Calculated properties

tetragonal NbWC2 (space group P4/mmm, #123) was studied in PET-OMat-S (machine-learned potential), where its volume per atom equals 10.9 Å³/atom.
monoclinic WMoSe4 (space group C2/m, #12) was studied in PBE0@PBE, where its calculated min. direct gap equals 2.336 eV. When WMoSe4 (alloy, P63/mmc) is measured, the smallest direct gap is 1.6 eV (80 K, reflectance).
Within HSE03, a thin film exposing the (11-20) face of InAlP2 (~8 Å thick ({110} of the parent cubic lattice), outermost P replaced by N) is found to have a calculated bandgap energy of 1.38 eV.
Within DFT-r2SCAN, a neutral Zn-site vacancy (next to 3 S and 1 Te) in rhombohedral Zn2STe (space group R3m, #160) (28 atoms per supercell, pure elements as reference) is found to have a formation enthalpy of 2.37 eV.
tetragonal Pb2SeTe (space group P4/mmm, #123) was studied in PET-MAD-S 1.6 (machine-learned potential), where its volume per atom equals 32.5 Å³/atom.
Within DFT-r2SCAN, hexagonal vanadium digermanide (space group P6222, #180) is found to have a DOS within ~0.2 eV of EF of 0.601 states/eV per atom.
An As substitutional on Ge (site 3 of 4) in monoclinic Ge4Si3C3 (space group Cm, #8) (1-in-12 replacement) was studied in DFT-PBEsol, where its DOS within ~0.4 eV of EF equals 0.214 states/eV per atom.
Neutral S on the Zn site (site 5 of 5) in monoclinic zinc sulfide (space group Cm, #8) (30 atoms/cell) was studied in DFT-r2SCAN, where its mean outward displacement of first-shell atoms from the defect site equals 0.132 Å and its largest atomic shift in the host crystal equals 0.235 Å.
Within HSE06+D3(BJ), a (0001) slab of trigonal tellurium (film thickness 6.0 Å) is found to have a calculated min. direct gap of 1.208 eV. Experimentally, bulk Te (hexagonal, P3121) has a band gap of 0.33 eV.
Within DFT-PBEsol, Sn3GeO8 (space group C222) is found to have a static dielectric constant ε0 of 10.6.
The (010) surface of MgSiAs2 (space group Pna21) (12.6 Å film) was studied in HSE06@PBE (remark: doubtful: the step to a band edge, which was taken from another method's bands, may not hold here), where its EA equals 3.75 eV.
hexagonal Nb2W3C2N3 (space group P-6m2, #187) was studied in DFT-PBE, where its lattice parameter a equals 2.940 Å and its c-axis length equals 14.34 Å.